crystal & space group & system & observed & theory & remark & highest phonon wavenumber at q = 0 (without LO–TO splitting) [cm⁻¹] \\
\hline
FrAu3S2 & No. 164 & - & - & PBEsol & without LO-TO splitting & 338 \\
MgHf2Au3 & P4/mmm & at 7.5 GPa & - & HSE06 & without LO-TO splitting & 267 \\
FeB (iron monoboride) & No. 187 & - & - & PBEsol & without LO-TO splitting & 649 \\
SeO2 (selenious anhydride) & No. 41 & - & - & r²SCAN+D3(BJ) & without LO-TO splitting & 928 \\
V2In & I4/mmm & -3% biaxial strain in the (001) plane & - & N12 & without LO-TO splitting & 305 \\
Ta3ZrW2 & No. 123 & +3% strain along the [001] axis, no transverse cell relaxation & - & r2SCAN & without LO-TO splitting & 181 \\
NaO3 & P21 & at 10 GPa & - & r2SCAN & without LO-TO splitting & 1105 \\
Au2Cd & No. 71 & - & - & PBEsol & without LO-TO splitting & 132 \\
InGaSSe & P63mc & +1.5% shear strain between [1-100] and [0001] & - & rVV10 & without LO-TO splitting & 286 \\
Zr2RuIn & No. 123 & - & - & PBEsol & without LO-TO splitting & 209 \\
Ba2Al4Si3Ge & No. 115 & - & - & SG4 & without LO-TO splitting & 347 \\
InGa3N3As & P3m1 & on the lattice of InAl3N3As & - & PET-OMAD-S (machine-learned potential) & without LO-TO splitting & 655 \\
CaClI & No. 12 & uniaxial strain ∥ [001]: -1.5% & - & SevenNet-l3i5+D3(BJ) (machine-learned potential) & without LO-TO splitting & 233 \\
D022 TaAl3 & I4/mmm & - & - & PBEsol & without LO-TO splitting & 360 \\
ordered Si2.5Ge1.5C & No. 160 & - & - & PBEsol & without LO-TO splitting & 718 \\
HfRhIrSn & No. 216 & - & - & SevenNet-0 (machine-learned potential) & without LO-TO splitting & 128 \\
pyrite-type silicon(IV) oxide & - & P = 3 GPa & SiO2 (P42/mnm) at ambient pressure: highest zone-centre phonon = 966.2 cm⁻¹ (Raman) & AM05 & without LO-TO splitting & 817 \\
PtTe2 (platinum ditelluride) & No. 164 & (0001) in-plane biaxial strain of -0.8% & - & PBEsol & doubtful: it relaxed to a cell whose proportions differ from the given one's by over 8%; without LO-TO splitting & 174 \\
ordered Hf0.2Zr0.8 & No. 71 & (010) in-plane biaxial strain of -1% & - & HSE06 & without LO-TO splitting & 185 \\
Pb2CdI6 & No. 162 & (0001) in-plane biaxial strain of -2.25% & - & r²SCAN+D3(BJ) & without LO-TO splitting & 127 \\
PtIn2 & No. 225 & - & - & MACE-MPA-0 (machine-learned potential) & without LO-TO splitting & 130 \\
Zn3CdSSeTe2 & No. 8 & - & - & r2SCAN & without LO-TO splitting & 280 \\
ZrSSe & No. 186 & - & - & r²SCAN+D3(BJ) & without LO-TO splitting & 327 \\
Ag2PbTe3 & No. 44 & - & - & PET-OMat-S (machine-learned potential) & without LO-TO splitting & 135 \\